Computed values

| Formula | Symmetry | System | Functional | Remark | Result | experimental value |
|---|---|---|---|---|---|---|
| NbSiC2 | P63mc | - | rVV10 | - | volume per atom 12.7 A^3/atom | - |
| Pt2HgTe3 | P-3m1 | - | r2SCAN | - | a-axis lattice constant 7.956 Å; unit-cell edge length c 5.564 Å; D_calc 10.60 g/cm3; mean nearest-neighbour distance 2.681 Å; minimum first-shell distance around Pt 2.630 Å; first-shell Pt bond distance (max.) 2.894 Å | - |
| Mg3 S1 Te2 | P-3m1 | - | WC | - | harmonic average of the effective mass of holes over crystal directions 0.323 m₀ | - |
| CuAlTe2 | - | sheet, +3% uniaxial strain in its plane, at right angles to a shortest lattice vector | HSEsol | - | ionisation energy 5.11 eV | - |
| ordered SrI0.25Cl1.75 | Pm | on the lattice of Ba4ICl7 | vdW-DF-cx | - | computed direct band gap 4.522 eV | - |
| ordered Cd0.5Zn0.5Cl2 | - | two-dimensional crystal, +0.5% biaxial strain in its plane | PW91 | - | ionisation energy 7.94 eV | - |
| Hf1 O8 Si3 | P3m1 | on the lattice of GeSi3O8 | HSE06@PBE | - | computed direct band gap 6.262 eV | - |
| Mo3 Se2 Te6 W1 | Pm | -0.5% biaxial strain in the (001) plane | rev-vdW-DF2 | - | first-shell Se bond distance (max.) 2.559 Å; perpendicular strain ε⊥ along the (001) normal 0.242 % | - |
| Ba2ScVN4 | P4mm | - | PBE | - | a-axis lattice constant 4.001 Å; unit-cell edge length c 8.308 Å; D_calc 5.326 g/cm3; mean nearest-neighbour distance 2.162 Å; minimum first-shell distance around Ba 2.836 Å; first-shell Ba bond distance (max.) 3.410 Å | - |
| O6 Pb1 Ti1 Y2 | R32 | - | optB88-vdW | - | volume per atom 15.1 A^3/atom | - |
| Co1 Mg1 O2 | R-3m | - | PBEsol | - | formation energy from the elements -1.72 eV/atom | - |
| Fe2 Mn1 Ni8 Pt1 | Pmmm | - | r2SCAN | - | density of states N(E) averaged over approximately EF ± 0.4 eV 0.531 states/eV per atom; spin polarization around the Fermi energy -43.34 %; maximum local spin moment 3.567 Bohr magnetons | - |
| 1T-PtS2 | P-3m1 | - | rev-vdW-DF2 | - | modulus of rigidity (Hill average) 39.56 GPa; isotropic Young's modulus in the Voigt–Reuss–Hill (VRH) scheme 94.73 GPa; C11 209.8 GPa; C12 62.64 GPa; C13 29.34 GPa | - |
| Al1 In1 S3 | P63/mmc | - | revPBE+D3(BJ) | - | computed band gap 1.33 eV | - |
| rock-salt CaS | - | -1.2% biaxial strain in the (111) plane | PET-OMat-S (machine-learned potential) | without LO-TO splitting | highest Γ-point phonon frequency 225 cm-1 | unstrained CaS (Fm-3m): highest zone-centre phonon = 229 cm⁻¹ (single crystal, infrared reflection) |
| Nb1 O5 W1 | I4mm | - | PBE | - | D_calc 4.539 g/cm3; mean nearest-neighbour distance 1.881 Å; a-axis lattice constant 5.272 Å; unit-cell edge length c 9.392 Å; mean distance between the niobium site and the 5 closest atoms 1.946 Å | - |
| Br2 H1 Mg1 Rb1 | Pmmm | - | PBEsol | - | lowest optical phonon frequency at Γ (imaginary shown as negative) 70.73 cm-1; average ε∞ 3.436; polarization-averaged long-wavelength refractive index 1.853 | - |
| CoNiSn4 | R-3m | - | PET-OMat-S (machine-learned potential) | without LO-TO splitting | highest Γ-point phonon frequency 181 cm-1 | - |
| S8 Sn1 Ti2 W1 | C2/m | - | PBE | - | computed band gap 0.00 eV | - |
| La2 Pd3 Pt3 | P-4m2 | +1% biaxial strain in the (100) plane | PW91 | doubtful | density of states N(E) averaged over approximately EF ± 0.2 eV 0.456 states/eV per atom | - |
| HfWCo | Fmmm | +1.5% biaxial strain in the (100) plane, other dimensions held | PBEsol | - | mean nearest-neighbour distance 2.568 Å; minimum first-shell distance around Co 2.458 Å; first-shell Co bond distance (max.) 2.633 Å | - |
| ordered MgTe0.5Se0.5 | P-6m2 | - | PET-OMat-S (machine-learned potential) | without LO-TO splitting | highest Γ-point phonon frequency 327 cm-1 | - |
| ordered CdSe0.75Te0.25 | P3m1 | -2.4% biaxial strain in the (0001) plane | PBE | - | perpendicular strain ε⊥ along the (0001) normal 2.093 % | - |
| Al1 Au1 Nd1 | P63/mmc | - | MACE-MPA-0 (machine-learned potential) | - | modulus of rigidity (Hill average) 33.00 GPa; isotropic Young's modulus in the Voigt–Reuss–Hill (VRH) scheme 85.73 GPa; polycrystalline Poisson's ratio ν (Hill average) 0.299; longitudinal sound velocity vl (polycrystalline) 3.583 km s⁻¹; transverse elastic wave velocity in the polycrystal 1.919 km s⁻¹; θD from elastic constants 225.2 K | - |